| compound | symmetry | system | functional | result | measured |
|---|---|---|---|---|---|
| Rb2CoO3 | Cmcm | - | r²SCAN+U | formation energy from the elements -1.4 eV atom⁻¹ | - |
| Ag2Te (silver telluride) | P63/m | - | GGA-PBE | net magnetization 0.0 Bohr magnetons per atom | - |
| W3Te2SeS3 | Cm | - | r²SCAN+D4 | exfoliation energy (E_exf) 23.1 meV/Å^2 | - |
| Fe3CoPt2 | P-3m1 | - | GGA-PBE | volume per atom 13 Å³ per atom | - |
| C4N4Se | Cmcm | - | r²SCAN+rVV10 | computed energy gap 2.9 eV | - |
| ScFe6Ge4 | R-3m | - | r2SCAN meta-GGA | site magnetic moment (max.) 2.71 μB; magnetization 0.00 T; magnitude of the spin polarization at the Fermi level 0.0 %; energy gain of the FM state over the most stable alternative spin configuration -20 meV per magnetic atom | - |
| CaMg2(SO4)3 | P63/m | start: r²SCAN | GW (G0W0@r²SCAN) | computed energy gap 9.8 eV | - |
| TiClF3 | C2/m | - | r²SCAN+rVV10 | computed energy gap 2.9 eV | - |
| beta-cristobalite aluminum phosphate | F-43m | - | r2SCAN meta-GGA | density 1.93 g/cm^3; crystal binding energy relative to isolated atoms 5.89 eV atom⁻¹ | AlPO4 (berlinite, P3121): density = 2.57 g/cm³ |
| Mn3Al2Si4 | C222 | treated as non-magnetic | r2SCAN meta-GGA | formation energy from the elements -0.2 eV atom⁻¹ | - |
| GdBO3 (gadolinium borate) | P21/m | - | r²SCAN+rVV10 | volume per atom 11 Å³ per atom | GdBO3 (P63/mmc): volume = 12.60 Å³/atom (diffraction) |
| YOBr (yttrium oxybromide) | P4/nmm | - | r2SCAN meta-GGA | computed energy gap 5.1 eV | - |
| Mg2NiCu | Fm-3m | - | GGA-PBE | net magnetization 0.0 Bohr magnetons per atom | - |
| Y2ZrAs2 | P4/mbm | - | GGA-PBE | net magnetization 0.0 Bohr magnetons per atom | - |
| LiFeTcI6 | C2 | - | r2SCAN meta-GGA | site magnetic moment (max.) 3.53 μB; magnetization 0.00 T; energy gain of the FM state over the most stable alternative spin configuration -4 meV per magnetic atom | - |
| Pd3Ag2HgTe2 | Pmma | - | PBEsol, at 300 K with vibrations | PBEsol volume at 300 K including vibrational effects 19.20 Å³ per atom | - |